Crystal & Symmetry & System & Method & Result & experimental value \\
\hline
rhombohedral Sc5Al3N8 & R-3m & - & DFT-PBEsol & mean electron mass 0.31 electron masses & - \\
Nb2CSb MAX phase & P63/mmc & - & WC & density of states within about 0.2 eV of the Fermi level 0.557 states/eV per atom & - \\
tetragonal SnSiO4 & I-4 & - & DFT-PBE & shear modulus (Hill average) 14.08 GPa; Young's modulus (Hill average) 34.56 GPa; elastic constant C11 48.00 GPa; elastic constant C12 -4.90 GPa; elastic constant C13 17.20 GPa & - \\
marcasite-type osmium diantimonide & - & uniaxial [100] strain of -1% & HSE06@PBE & computed band gap 0.73 eV & unstrained OsSb2 (Pnnm): optical gap 0.21 eV (at 298 K, by diffuse reflectance) \\